Simulation summary

Cd2B2O5 (P-1) by HSE06 -> volume 11.8 Å³/atom [observed: volume = 11.68 Å³/atom (293 K, diffraction)]
TiNb4C4 (C2/m, #12) by r²SCAN -> bulk modulus 245 GPa
ordered Mg0.8Zn0.2O (I4/m, #87) by HSE06 -> computed least direct gap 5.73 eV, density 4.30 g/cm³, energy above competing phases 23 meV/atom
yttrium oxyselenide (Y2O2Se) (P-3m1, #164) by a model fitted to full electron-phonon transport (PBEsol, on bands fitted to HSE06's) -> best power factor with electrons, as a mean over directions, by a model fitted to full matrix elements 5.1 μW/(cm K²)